1. alpha-chromic oxide: PBE largest atomic spin magnetic moment 2.242 μB [expt.: ordered moment = 2.76 μB (for Cr, extrapolated to 0 K)]
2. Hf$_{2}$Ti$_{3}$CN$_{4}$ (#12), +3% (100) biaxial strain: PBE D(E) averaged from about 0.2 eV below to about 0.2 eV above E$_{F}$ 0.362 states/eV per atom
3. HgMnSSe (#156): MACE-MPA-0 (machine-learned potential) (remark: not the ground state) B$_{0}$ 44 GPa
4. Na$_{2}$H$_{3}$ (#167): PET-MAD-S 1.6 (machine-learned potential) heat of formation 0.3 eV per atom
5. Mo$_{3}$Al (#71), shear strain of +1.5% between the [010] and [001] directions: r2SCAN D(E) averaged from about 0.2 eV below to about 0.2 eV above E$_{F}$ 0.712 states/eV per atom, mean Fermi velocity ⟨v$_{F}$⟩ 3.959 10⁵ m/s, strain energy 0.833 meV per atom, tangential stress 1.145 GPa
6. AgCu$_{2}$Co$_{2}$ (#160): PBE directionally averaged resistivity–mean free path product 7.478 10⁻¹⁶ Ω m², basal-plane resistivity scaling figure of merit (ρ$_{0λ}$) 6.772 10⁻¹⁶ Ω m², ρλ along the c-axis 9.445 10⁻¹⁶ Ω m²
7. NiPd$_{3}$Ge$_{4}$ (#6): r2SCAN (remark: doubtful: it includes the strain energy of another functional's geometry) heat of formation -0.4 eV per atom
8. Ti$_{3}$Co$_{3}$Si$_{2}$Ge (#174), +1% (0001) biaxial strain: PBE D(E) averaged from about 0.2 eV below to about 0.2 eV above E$_{F}$ 0.836 states/eV per atom, spin polarization around the Fermi energy 7.74 %, largest atomic spin magnetic moment 0.256 μB, strain energy 1.907 meV per atom, average in-plane stress (tensile positive) 2.150 GPa
9. lead zirconium oxide (#99): AM05 calculated E$_{g}$^dir 2.660 eV
10. SnGe3 (Cm): PBEsol average volume per atom 26 Å^3/atom
11. Co3PtSi4 (R3): SevenNet-l3i5 (machine-learned potential) c$_{44}$ 41.24 GPa
12. ScNbCS (R3m): r2SCAN D(E) averaged from about 0.2 eV below to about 0.2 eV above E$_{F}$ 0.274 states/eV per atom, mean Fermi velocity ⟨v$_{F}$⟩ 3.222 10⁵ m/s
13. MoReS$_{4}$, isolated sheet, biaxial in-plane strain ε = +1.6%: PBEsol D(E) averaged from about 0.2 eV below to about 0.2 eV above E$_{F}$ 0.576 states/eV per atom
14. ScAlGa$_{2}$O$_{6}$ (#146): PBEsol average volume per atom 10 Å^3/atom
15. ferroelectric orthorhombic zirconium oxide, +2% (100) biaxial strain: PBEsol calculated E$_{g}$^dir 3.886 eV [expt.: unstrained ZrO2 (monoclinic, P21/c): smallest direct gap = 5.3 eV (electron energy loss spectroscopy)]
16. nickel disilicide (#139): PBE average volume per atom 13 Å^3/atom [expt.: NiSi2 (Fm-3m): volume = 13.17 Å³/atom (diffraction)]